Computed values

orthorhombic Al6Ni5 (space group #71) by EAM (force field) => lowest optical phonon at the zone centre (negative if imaginary) 115.5 cm⁻¹
SrMn2Te3 (space group P-3m1) by MS2 (remark: not the ground state) => largest spin moment on one atom 4.338 μB
rhombohedral Sc2Te2S (space group #166) by HSE06+D3 => computed smallest direct gap 1.619 eV
Ca2TaIr4Si3 (space group P-4m2) by PBEsol => lowest optical phonon at the zone centre (negative if imaginary) 57.78 cm⁻¹
NiAs-type aluminium arsenide (space group #194), (0001) plane strained biaxially by -2% by mBEEF => computed band gap 0.00 eV [observed: unstrained AlAs (zincblende, F-43m): band gap 2.13 eV (300 K)]
tetragonal trilithium niobate (Li3NbO4) (space group #121), lattice fixed to that of Li3VO4 by HSE06 => electron effective mass 2.38 m_e
trigonal InSiO3 (space group #162) by mTASK => hole mass (harmonic mean over directions) 1.037 m_e
tetragonal iron hemiboride (space group #140) by PBEsol => magnetic moment 1.12 μB/atom [observed: net moment 1.27 μB/atom (at a low temperature, by magnetometry, on a single crystal)]